Crystal	Space group	System	Method	Remark	Result	measured
cubic ZrBaO3	-	-	DFT (r2SCAN)	doubtful	hole effective mass (harmonic mean over directions) 1.270 mₑ	-
GeTiO4	I41md	-	DFT (PBE)	-	ΔH_f -2.29 eV per atom	-
AlScLa2O6	R-3	+1% uniaxial strain along [1-100]	DFT (PBEsol)	-	average electron effective mass 0.94 mₑ	-
SnTe	R-3m	on the lattice of GeTe	DFT (PBE)	doubtful	density of states within about 0.2 eV of the Fermi energy 0.106 states/eV per atom	-
AlMn3	I4/mmm	-	DFT (PBEsol)	-	ΔH_f -0.10 eV per atom	-
TiPbO3	I4/mcm	-	PET-OMAD-S (machine-learned potential)	-	average volume per atom 12.0 Å^3/atom	TiPbO3 (P4mm): volume = 12.63 Å³/atom (diffraction)
Li2NiMn3O8	R-3m	-	DFT (r2SCAN)	not the ground state	net magnetization 0.79 μB per atom	LiNi0.5Mn1.5O4 (cation-ordered cubic spinel, P4332): saturation moment per atom = 0.4571 μB (powder, 2 K, VSM magnetization isotherm)
ordered Ge0.125Si0.875	P-4m2	-	DFT (PBEsol)	-	G_VRH 59.96 GPa; Hill-averaged Young's modulus 147.4 GPa; C11 178.3 GPa; C12 33.99 GPa; C13 60.24 GPa	-
Pt6MgCaO8	Pm-3	-	DFT (PBE)	-	ΔH_f -0.92 eV per atom	-
PbZrSr2S6	P-3m1	at 4.5 GPa	DFT-LDA	-	calculated energy band gap 0.00 eV	-
PtCu2	C2/m	-	MACE-MPA-0 (machine-learned potential)	-	ΔH_f -0.14 eV per atom	-
In3GaN4	P-43m	-	PET-OMat-S (machine-learned potential)	-	ΔH_f -0.07 eV per atom	-
linnaeite (Co3S4)	-	+0.8% uniaxial strain along [001]	RPBE	-	average volume per atom 15.0 Å^3/atom	unstrained Co3S4 (Fd-3m): volume = 14.84 Å³/atom (diffraction)
TiO2	P42/mnm	on the lattice of SnO2	GW (G₀W₀@PBE)	-	calculated energy band gap 2.52 eV	unstrained TiO2 (rutile, P42/mnm): band gap = 3.0 eV
SnSSe	R3m	-	HSE06@PBE	-	calculated energy band gap 1.24 eV	SnSSe (alloy, P-3m1): band gap = 1.59 eV (nanostructure, diffuse reflectance)
Sc2AlN3	P-3m1	-1.2% uniaxial strain along [0001]	DFT (PBE)	-	avg. transverse strain ε_T 0.203 %	-